Calculated properties

compound & space group & system & method & remark & result & experimental value \\
\hline
PbHgMn4 & P-6m2 & (10-10) biaxial strain, ε = +2.4% & GGA-PBEsol & - & unit-cell parameter c 5.591 Å; mass per unit volume 10.34 g/cm^3; nearest-neighbor distance averaged over all atoms 2.638 Å; d_min(Hg–first shell) 2.624 Å; longest Hg bond length in the first coordination shell 2.975 Å; lattice strain Δd/d0 of the (10-10) planes -1.670 % & - \\
ZrRu2N3 & P-3m1 & - & GGA-PBE & doubtful & unit-cell parameter c 16.73 Å & - \\
beta-Ge3N4 & P6_3/m & +0.75% strain applied along the [1-100] axis & GGA-PBEsol & - & unit-cell parameter c 3.082 Å; mass per unit volume 5.232 g/cm^3; nearest-neighbor distance averaged over all atoms 1.839 Å; d_min(Ge–first shell) 1.837 Å; longest Ge bond length in the first coordination shell 1.854 Å; mean strain normal to the load axis -0.227 % & unstrained Ge3N4 (hexagonal): density = 5.25 g/cm³ (powder, 298 K); unstrained Ge3N4 (β, P63/m): a = 8.028, c = 3.077 Å \\
Sn2BiLiO6 & P4/mmm & - & GGA-PBE & doubtful & unit-cell parameter c 8.185 Å & - \\
V3Al3N8 & P-6 & -1.6% strain applied along the [1-100] axis & GGA-PBEsol & - & unit-cell parameter c 3.124 Å; mass per unit volume 3.321 g/cm^3; nearest-neighbor distance averaged over all atoms 1.774 Å; d_min(N–first shell) 1.726 Å; longest N bond length in the first coordination shell 1.925 Å; mean strain normal to the load axis 0.584 % & - \\
Al2CuRu & P4/mmm & (100) biaxial strain, ε = -1% & GGA-PBE & - & unit-cell parameter c 5.665 Å; mass per unit volume 6.804 g/cm^3; nearest-neighbor distance averaged over all atoms 2.580 Å; d_min(Al–first shell) 2.569 Å; longest Al bond length in the first coordination shell 3.100 Å; lattice strain Δd/d0 of the (100) planes 1.012 % & - \\
TaMoN2 & P-3m1 & +1.6% biaxial strain in the (10-10) plane & GGA-PBEsol & - & unit-cell parameter c 5.823 Å; mass per unit volume 12.19 g/cm^3; nearest-neighbor distance averaged over all atoms 2.195 Å; d_min(Ta–first shell) 2.211 Å; longest Ta bond length in the first coordination shell 2.218 Å; lattice strain Δd/d0 of the (10-10) planes -1.129 % & - \\
BiAuSr & P6_3/mmc & (10-10) biaxial strain, ε = -1% & GGA-PBE & - & unit-cell parameter c 8.809 Å; mass per unit volume 8.985 g/cm^3; nearest-neighbor distance averaged over all atoms 3.068 Å; d_min(Bi–first shell) 2.821 Å; longest Bi bond length in the first coordination shell 2.829 Å; lattice strain Δd/d0 of the (10-10) planes 0.695 % & unstrained BiAuSr (P63/mmc): a = 4.792, c = 8.674 Å (295 K, X-ray diffraction) \\
Pb2ZrTiO6 & I4mm & -2% biaxial strain in the (100) plane & GGA-PBEsol & - & unit-cell parameter c 8.132 Å; mass per unit volume 8.295 g/cm^3; nearest-neighbor distance averaged over all atoms 2.053 Å; d_min(Ti–first shell) 1.838 Å; longest Ti bond length in the first coordination shell 2.097 Å; lattice strain Δd/d0 of the (100) planes 1.535 % & - \\
ScInY2O6 & R3 & -2% biaxial strain in the (10-10) plane & GGA-PBEsol & - & unit-cell parameter c 14.25 Å; mass per unit volume 5.622 g/cm^3; nearest-neighbor distance averaged over all atoms 2.106 Å; d_min(In–first shell) 2.107 Å; longest In bond length in the first coordination shell 2.274 Å; lattice strain Δd/d0 of the (10-10) planes 1.845 % & - \\
PdCo2Fe2 & I4mm & (100) biaxial strain, ε = +2.25% & LDA & - & unit-cell parameter c 15.91 Å; mass per unit volume 9.620 g/cm^3; nearest-neighbor distance averaged over all atoms 2.433 Å; d_min(Co–first shell) 2.356 Å; longest Co bond length in the first coordination shell 2.824 Å; lattice strain Δd/d0 of the (100) planes -2.173 % & - \\
Zn4MgS4Se & R3m & (10-10) biaxial strain, ε = +1.5% & GGA-PBEsol & - & unit-cell parameter c 48.25 Å; mass per unit volume 3.928 g/cm^3; nearest-neighbor distance averaged over all atoms 2.357 Å; d_min(Se–first shell) 2.414 Å; longest Se bond length in the first coordination shell 2.459 Å; lattice strain Δd/d0 of the (10-10) planes -1.270 % & - \\
SnSi4C5 & I-4m2 & -1.5% biaxial strain in the (100) plane & GGA-PBE & - & unit-cell parameter c 22.35 Å; mass per unit volume 4.297 g/cm^3; nearest-neighbor distance averaged over all atoms 1.914 Å; d_min(Sn–first shell) 2.115 Å; longest Sn bond length in the first coordination shell 2.120 Å; lattice strain Δd/d0 of the (100) planes 0.549 % & - \\
ordered In0.6Ga0.4P & I-4m2 & -2.4% strain applied along the [100] axis & GGA-PBE & - & unit-cell parameter c 29.33 Å; mass per unit volume 4.454 g/cm^3; nearest-neighbor distance averaged over all atoms 2.474 Å; d_min(P–first shell) 2.400 Å; longest P bond length in the first coordination shell 2.558 Å; mean strain normal to the load axis 0.582 % & - \\
ZnIn2GeO6 & P-6m2 & at 16 GPa & GGA-PBE & doubtful & unit-cell parameter c 11.63 Å & - \\
CuO & P4_2/mmc & (100) biaxial strain, ε = +4.5% & GGA-PBEsol & - & unit-cell parameter c 5.356 Å; mass per unit volume 5.844 g/cm^3; nearest-neighbor distance averaged over all atoms 1.962 Å; d_min(O–first shell) 1.945 Å; longest O bond length in the first coordination shell 2.010 Å; lattice strain Δd/d0 of the (100) planes -4.300 % & unstrained CuO (tenorite, C2/c): density = 6.51 g/cm³ (X-ray density) \\
chalcopyrite CuGaS2 & I-42d & +1.2% biaxial strain in the (100) plane & r²SCAN & - & unit-cell parameter c 10.64 Å; mass per unit volume 4.365 g/cm^3; nearest-neighbor distance averaged over all atoms 2.301 Å; d_min(S–first shell) 2.301 Å; longest S bond length in the first coordination shell 2.304 Å; lattice strain Δd/d0 of the (100) planes -1.417 % & unstrained CuGaS2 (chalcopyrite, I-42d): a = 5.347, c = 10.474 Å (298 K), density = 4.35 g/cm³ \\
GaInCu2O4 & P-3m1 & (10-10) biaxial strain, ε = +1% & GGA-PBE & - & unit-cell parameter c 11.79 Å; mass per unit volume 6.003 g/cm^3; nearest-neighbor distance averaged over all atoms 1.936 Å; d_min(O–first shell) 1.875 Å; longest O bond length in the first coordination shell 2.097 Å; lattice strain Δd/d0 of the (10-10) planes -0.984 % & - \\
Ga2TeSe & P-6m2 & -2.4% uniaxial strain along [11-20] & PBE+D3(BJ) & - & unit-cell parameter c 16.37 Å; mass per unit volume 5.339 g/cm^3; nearest-neighbor distance averaged over all atoms 2.508 Å; d_min(Ga–first shell) 2.437 Å; longest Ga bond length in the first coordination shell 2.638 Å; mean strain normal to the load axis 0.524 % & - \\
SnF4 & I4/mmm & (001) biaxial strain, ε = +0.8% & r2SCAN+D3(BJ) & doubtful & unit-cell parameter c 7.697 Å; d_min(F–first shell) 1.897 Å & unstrained SnF4 (I4/mmm): c = 7.924 Å (powder, Guinier-de Wolff X-ray diffraction) \\
14H-SiC & - & (10-10) biaxial strain, ε = -3% & GGA-PBEsol & - & unit-cell parameter c 34.25 Å; mass per unit volume 3.365 g/cm^3; nearest-neighbor distance averaged over all atoms 1.850 Å; d_min(Si–first shell) 1.848 Å; longest Si bond length in the first coordination shell 1.879 Å; lattice strain Δd/d0 of the (10-10) planes 1.195 % & unstrained SiC (P3m1): a = 3.08, c = 35.277 Å (diffraction); unstrained SiC (alpha, wurtzite, P63mc): density = 3.21 g/cm³ (300 K) \\
AsF5 & I4/m & (001) biaxial strain, ε = -0.8% & PBE+D3(BJ) & - & unit-cell parameter c 3.858 Å; mass per unit volume 3.481 g/cm^3; nearest-neighbor distance averaged over all atoms 1.761 Å; d_min(As–first shell) 1.728 Å; longest As bond length in the first coordination shell 1.929 Å; lattice strain Δd/d0 of the (001) planes 0.052 % & - \\
4H-Ge & - & (10-10) biaxial strain, ε = -3% & GGA-PBEsol & - & unit-cell parameter c 12.77 Å; mass per unit volume 5.483 g/cm^3; nearest-neighbor distance averaged over all atoms 2.415 Å; d_min(Ge–first shell) 2.408 Å; longest Ge bond length in the first coordination shell 2.448 Å; lattice strain Δd/d0 of the (10-10) planes 1.679 % & unstrained Ge (4-layer polytype, P63/mmc): a = 3.99, c = 13.107 Å (powder X-ray diffraction refinement); unstrained Ge (diamond, Fd-3m): density = 5.32 g/cm³ (298 K) \\
ordered Cd0.5Zn0.5O & P-4m2 & -0.75% strain applied along the [100] axis & GGA-PBEsol & - & unit-cell parameter c 4.940 Å; mass per unit volume 6.280 g/cm^3; nearest-neighbor distance averaged over all atoms 2.035 Å; d_min(Cd–first shell) 2.188 Å; longest Cd bond length in the first coordination shell 2.189 Å; mean strain normal to the load axis 0.285 % & - \\
MgNaAs & P4/nmm & -1% strain applied along the [100] axis & r²SCAN & - & unit-cell parameter c 7.128 Å; mass per unit volume 2.978 g/cm^3; nearest-neighbor distance averaged over all atoms 2.769 Å; d_min(Mg–first shell) 2.669 Å; longest Mg bond length in the first coordination shell 2.682 Å; mean strain normal to the load axis 0.145 % & unstrained MgNaAs (P4/nmm): a = 4.417, c = 7.13 Å (diffraction) \\
InCuPt2 & P4/mmm & -1% strain applied along the [100] axis & GGA-PBE & - & unit-cell parameter c 3.850 Å; mass per unit volume 14.91 g/cm^3; nearest-neighbor distance averaged over all atoms 2.786 Å; d_min(Pt–first shell) 2.786 Å; longest Pt bond length in the first coordination shell 2.868 Å; mean strain normal to the load axis 0.398 % & - \\
Sc3GaN4 & R-3m & +1.5% uniaxial strain along [11-20] & GGA-PBEsol & - & unit-cell parameter c 60.38 Å; mass per unit volume 4.995 g/cm^3; nearest-neighbor distance averaged over all atoms 2.178 Å; d_min(Sc–first shell) 2.200 Å; longest Sc bond length in the first coordination shell 2.244 Å; mean strain normal to the load axis -0.345 % & - \\
TlGaBi2 & P4/mmm & -0.8% uniaxial strain along [100] & GGA-PBEsol & - & unit-cell parameter c 4.978 Å; mass per unit volume 10.34 g/cm^3; nearest-neighbor distance averaged over all atoms 3.342 Å; d_min(Bi–first shell) 3.342 Å; longest Bi bond length in the first coordination shell 3.449 Å; mean strain normal to the load axis 0.422 % & - \\
Li5AgO2S & P4/mmm & -0.75% uniaxial strain along [100] & GGA-PBEsol & - & unit-cell parameter c 8.138 Å; mass per unit volume 2.970 g/cm^3; nearest-neighbor distance averaged over all atoms 2.008 Å; d_min(Li–first shell) 1.906 Å; longest Li bond length in the first coordination shell 2.046 Å; mean strain normal to the load axis 0.124 % & - \\
AgCsO & I4/mmm & +0.75% strain applied along the [100] axis & GGA-PBEsol & - & unit-cell parameter c 6.137 Å; mass per unit volume 5.390 g/cm^3; nearest-neighbor distance averaged over all atoms 2.341 Å; d_min(Cs–first shell) 2.950 Å; longest Cs bond length in the first coordination shell 3.077 Å; mean strain normal to the load axis -0.223 % & unstrained AgCsO (I4/mmm): a = 10.243, c = 6.168 Å (diffraction); unstrained AgCsO (KAgO type, I-4): density = 5.26 g/cm³ (X-ray density) \\
layered perovskite RuSr2O4 & I4/mmm & (100) biaxial strain, ε = +1% & GGA-PBE & - & unit-cell parameter c 13.01 Å; mass per unit volume 5.763 g/cm^3; nearest-neighbor distance averaged over all atoms 2.139 Å; d_min(O–first shell) 1.923 Å; longest O bond length in the first coordination shell 2.106 Å; lattice strain Δd/d0 of the (100) planes -0.869 % & unstrained RuSr2O4 (K2NiF4 type, I4/mmm): a = 3.87, c = 12.74 Å, density = 5.911 g/cm³ \\
PbCsClBr2 & P4/mmm & -1.5% strain applied along the [100] axis & GGA-PBE & - & unit-cell parameter c 12.05 Å; mass per unit volume 4.327 g/cm^3; nearest-neighbor distance averaged over all atoms 3.163 Å; d_min(Br–first shell) 2.894 Å; longest Br bond length in the first coordination shell 3.035 Å; mean strain normal to the load axis 0.212 % & - \\